DFT results

We ran r2SCAN on K2Si4O9 in P-1 and found that its calculated band gap is 5.19 eV.
When 211 MAX phase vanadium aluminium carbide is calculated with r2SCAN, the calculated band gap is 0.00 eV. Measurements on V2AlC (P63/mmc) find a band gap of 0 eV (MAX phase, a metal, no gap).
When scheelite-type BaWO4 in I41/a is calculated with B3LYP, the calculated band gap is 6.64 eV.
We ran r2SCAN on Bi2InPu in P4/mmm, #123 and found that its calculated band gap is 0.00 eV.
We ran HSE06 on La3Ga5SnO14 in P321 and found that its calculated band gap is 5.22 eV. In experiments on it, the band gap is 4.6 eV (UV-vis absorption edge).
We ran HSE06 on Lu2Ba3O7 in I4/mmm, #139 and found that its calculated band gap is 0.00 eV.
We ran DD-r²SCANH with spin-orbit coupling on La2MoO5 in P4/m and found that its calculated band gap is 1.97 eV.
When MoLa3O6 in R-3, #148 is calculated with r²SCAN+U, the calculated band gap is 2.95 eV.
We ran r²SCAN+rVV10 on alpha-Sn3Co and found that its calculated band gap is 0.00 eV. In experiments on Sn3Co (phase not stated), the band gap is 0 eV (metallic, no gap).
When TiGa2O5 in Pnnm, #58 is calculated with HSE06, the calculated band gap is 5.15 eV.
When Ga2SrAs2 in P2/m, #10 is calculated with DD-r²SCANH with spin-orbit coupling, the calculated band gap is 0.89 eV.
When TiMnSe4 in P2/m, #10 is calculated with r²SCAN+rVV10, the calculated band gap is 0.00 eV.